Computed values

Calculations on a Ta dopant on an In site (Ta_In) in zinc-blende InP (#216) (1 out of 16) with r²SCAN yield a unit-cell parameter a of 5.894 Å, an avg. dopant–NN distance (4 neighbors) of 2.450 Å and a ΔV_atom/V_atom of -0.532 %.

With r²SCAN, we obtain for triclinic ordered InGa0.5Al0.5NP (#1) a D_calc of 4.925 g/cm^3, an average nearest-neighbour interatomic distance of 2.121 Å, a unit-cell parameter a of 7.060 Å, a cell parameter along the b axis of 7.099 Å, a lattice constant c of 7.283 Å and a ⟨d_NN⟩ for In of 2.197 Å.

Calculations on a Cd dopant on a Ca site (Cd_Ca) (4-fold site) in orthorhombic Ca5Sn3H (#69) (1 out of 20) with GGA-PBEsol yield a near-Fermi-level density of states (DOS, window half-width ≈ 0.4 eV) of 0.401 states/eV per atom.

Calculations on tetragonal TiCo2Al (#123) with WC yield a near-Fermi-level density of states (DOS, window half-width ≈ 0.4 eV) of 0.682 states/eV per atom, a spin polarization near the Fermi level of 19.42 % and a maximum site-projected spin moment of 0.452 Bohr magnetons. In the lab, TiCo2Al (Fm-3m) shows an ordered moment of 0.35 μB (for Co).

With DD-r2SCANH, we obtain for a Bi dopant on a Te site (Bi_Te) in tetragonal Cd2HgS2Te (#119) (1 out of 5) (remark: doubtful) a total magnetic moment per cell of 3 Bohr magnetons.

Calculations on the (100) orthorhombic UO3 surface (#19) (13.0 Å thin film) with HSE06 yield an average nearest-neighbour interatomic distance of 1.881 Å, a slab thickness between the outermost nuclei of 12.89 Å and a minimum atomic pair distance r_min of 1.749 Å.

Calculations on the (001) cubic PtBiS surface (#198) (9.4 Å thin film) with r²SCAN yield a work function of 4.56 eV.

Calculations on SrTi3O7 (P21/m) with r²SCAN yield a m_e* of 1.71 m₀.

With HSE06, we obtain for tetragonal BaCrO4 (#141) a mean atomic volume of 17.7 Å^3/atom. Measurements on BaCrO4 (Pnma) find a volume of 15.38 Å³/atom (diffraction).

With r²SCAN, we obtain for V2AuS4 (Imm2) a near-Fermi-level density of states (DOS, window half-width ≈ 0.4 eV) of 0.597 states/eV per atom.

Calculations on a neutral Zn vacancy defect (Vac_Zn) (4-fold site) in tetragonal ordered BaMg0.5Zn1.5Au2 (#115) (30-atom simulation cell, with respect to the elemental phases) with PET-OMAD-S (machine-learned potential) yield a formation enthalpy of 0.92 eV.

Calculations on tetragonal Al2Se2Te (#109) with HSE06 yield a calculated band gap of 3.34 eV.

With optB88-vdW, we obtain for an Ag dopant on a Sr site (Ag_Sr) (4-fold site) in orthorhombic SrHfO3 (#63) (1 out of 8) (remark: doubtful: it includes the strain energy of another functional's geometry) a substitution energy E_sub of 7.79 eV.

Calculations on an Ag dopant on an Al site (Ag_Al) in D019 Ti3Al (1 out of 6) with r²SCAN yield a substitution energy E_sub of 1.78 eV.

With r²SCAN, we obtain for Pb substituting for Sn in La8CuSn2 (P-1) (1 in 6) a unit-cell parameter a of 5.291 Å, a cell parameter along the b axis of 6.985 Å, a lattice constant c of 10.45 Å and a ΔV_atom/V_atom of 0.235 %.

With HSE06, we obtain for a neutral C vacancy defect (Vac_C) in triclinic SnSi6C (#1) (32-atom host supercell) a calculated maximum gap around the Fermi energy of 0.384 eV and a calculated energy separation between the highest filled and lowest empty states of 0.384 eV.

Calculations on the (010) orthorhombic Ca2ZrO4 surface (#55) (19.6 Å thin film) with WC (remark: doubtful: it includes the strain energy of another functional's geometry) yield a surface formation energy of 1.28 J/m².

Calculations on Ni substituting for Al (11-fold site) in Cu2Al3 (P-3m1) (1 in 18) with GGA-PBEsol yield a near-Fermi-level density of states (DOS, window half-width ≈ 0.4 eV) of 0.245 states/eV per atom.

Calculations on a two-dimensional (2D) nanosheet of monoclinic ordered Hf0.8Zr0.2SSe (#8) (1L nanosheet) with rVV10 yield an enthalpy of formation of -1.40 eV atom⁻¹.

Calculations on the (001) tetragonal Ti2Fe surface (#139) (9.4 Å thin film) with r2SCAN+SOC (remark: doubtful) yield a near-Fermi-level density of states (DOS, window half-width ≈ 0.2 eV) of 0.817 states/eV per atom, a maximum site-projected spin moment of 1.484 Bohr magnetons and a maximum absolute local orbital moment of 0.022 Bohr magnetons.

Calculations on a neutral Ni vacancy defect (Vac_Ni) (site 2 of 2) in rhombohedral CaNi2RuO6 (#146) (40-atom host supercell) with r2SCAN+rVV10 yield a near-Fermi-level density of states (DOS, window half-width ≈ 0.4 eV) of 0.160 states/eV per atom, a spin polarization near the Fermi level of 52.21 %, a total magnetic moment per cell of 20 Bohr magnetons and a maximum site-projected spin moment of 1.658 Bohr magnetons.

With MACE-MPA-0 (machine-learned potential), we obtain for monoclinic PdAu2Sn4 (#12) a bulk modulus of 62 GPa.

Calculations on the (010) monoclinic Sc3Zn4Al2 surface (#12) (8.6 Å thin film) with HSE06 (remark: doubtful: it includes the strain energy of another functional's geometry) yield a surface formation energy of 1.52 J/m².

With r²SCAN, we obtain for tetragonal K5AuO2Te (#123) a unit-cell parameter a of 5.380 Å and a lattice constant c of 9.234 Å.